{"compound": "CdTiN2", "space_group": "I-42d", "method": "GGA-PBEsol", "volume [Å³/atom]": 13.7}
{"compound": "monoclinic C4H4Br2HgN2", "space_group": "C2/c", "method": "rVV10", "ΔHf [eV/atom]": -0.14}
{"compound": "monoclinic NbOI2", "space_group": "C2/m", "system": "at the lattice parameters of NbOBr2", "method": "DD-r2SCANH", "theoretical VBM–CBM gap [eV]": 1.47, "measured": "NbOI2 (C2): optical gap 1.74 eV (nanostructure, 100 nm, optical absorption)"}
{"compound": "tetragonal TiSnBa2O6", "space_group": "P4/mmm", "system": "initial structure: P4/mmm", "method": "r²SCAN", "lattice parameter a [Å]": 5.744, "unit-cell parameter c [Å]": 4.079, "ρ_calc [g/cm^3]": 6.630, "average nearest-neighbor distance [Å]": 2.176, "minimum Sn–neighbor distance d_min [Å]": 2.039}
{"compound": "LuHgSn2", "space_group": "P4/nmm", "method": "GGA-PBEsol", "volume [Å³/atom]": 23.3}
{"compound": "orthorhombic Al3AuY4", "space_group": "Pmm2", "method": "PET-OMat-S (machine-learned potential)", "Voigt–Reuss–Hill shear modulus [GPa]": 32.76, "Young's modulus (Voigt–Reuss–Hill average) [GPa]": 83.80, "VRH Poisson's ratio": 0.279, "longitudinal wave velocity of the polycrystalline aggregate [km s⁻¹]": 4.468, "aggregate shear-wave velocity VS [km s⁻¹]": 2.474, "ΘD (elastic) [K]": 282.3}
{"compound": "orthorhombic Ga2Se3", "space_group": "Pnma", "method": "r2SCAN+rVV10", "theoretical VBM–CBM gap [eV]": 1.52, "measured": "Ga2Se3 (β, Cc): band gap 1.96 eV (300 K, indirect, electroabsorption)"}
{"compound": "rhombohedral Cd2Li2PSb", "space_group": "R3m", "method": "N12-SX", "theoretical VBM–CBM gap [eV]": 0.48}
{"compound": "orthorhombic GaKOSe", "space_group": "Pmm2", "method": "SevenNet-0 (machine-learned potential)", "ΔHf [eV/atom]": -1.20}
{"compound": "SnSe", "system": "two-dimensional crystal", "method": "DFT-LDA", "electron affinity χ [eV]": 3.74}
{"compound": "tetragonal GaAlCo6", "space_group": "P4/mmm", "system": "ε_biax = +0.75% in the (110) plane", "method": "r²SCAN", "net spin moment [Bohr magnetons per atom]": 1.19}
{"compound": "MnAl2GeO6", "space_group": "R3", "system": "on the lattice of MnAl2SnO6", "method": "GGA-PBEsol", "elastic tensor component C44 [GPa]": 68.11, "largest on-site spin moment [μ_B]": 4.191, "VRH Poisson's ratio": 0.274, "longitudinal wave velocity of the polycrystalline aggregate [km s⁻¹]": 7.684, "aggregate shear-wave velocity VS [km s⁻¹]": 4.288, "ΘD (elastic) [K]": 660.7}
{"compound": "cubic AsS", "space_group": "F-43m", "method": "HSE06+D3(BJ)", "remark": "doubtful: it includes the strain energy of another functional's geometry", "energy per atom referenced to the C2/c structure [meV per atom]": 856.2}
{"compound": "hexagonal Co7Ge3Si", "space_group": "P-6m2", "method": "GGA-PBEsol", "ρ_calc [g/cm^3]": 8.625, "average nearest-neighbor distance [Å]": 2.302, "lattice parameter a [Å]": 3.891, "unit-cell parameter c [Å]": 9.669, "mean first-shell distance at the Co site [Å]": 2.497}
{"compound": "rhombohedral BiLaZn2O6", "space_group": "R-3", "system": "shear strain of +1.8% between the [11-20] and [1-100] directions", "method": "evGW@r2SCAN", "theoretical smallest valence-to-conduction band gap at the same k-point [eV]": 4.493}
{"compound": "monoclinic Ga4TeSe3", "space_group": "Cm", "system": "+2.4% [010] uniaxial strain", "method": "vdW-DF-C09", "remark": "doubtful: the differences between the cells may be largely numerical noise or rounding", "me* [m₀]": 0.11}